compound	symmetry	method	remark	result	measured
monoclinic copper germanium sulfide	Cc	hybrid DFT (HSE06)	-	C33 135 GPa; C44 30.8 GPa; C66 38.8 GPa	-
fluorite CdF2	Fm-3m	r²SCANh	-	Debye temperature (Θ_D) 336 K	Debye temperature = 317 K (CaF2 type, 298 K, diffraction, X-ray Debye-Waller factors)
double perovskite barium nickel tungstate	-	DFT (r2SCAN)	-	unit cell dimension a 8.070 Å	a = 8.06 Å (powder, diffraction)
bismuthinite (Bi2S3)	Pnma	RPBE	it relaxed far from the starting structure	highest Γ-point phonon frequency including LO-TO splitting 296 cm⁻¹	-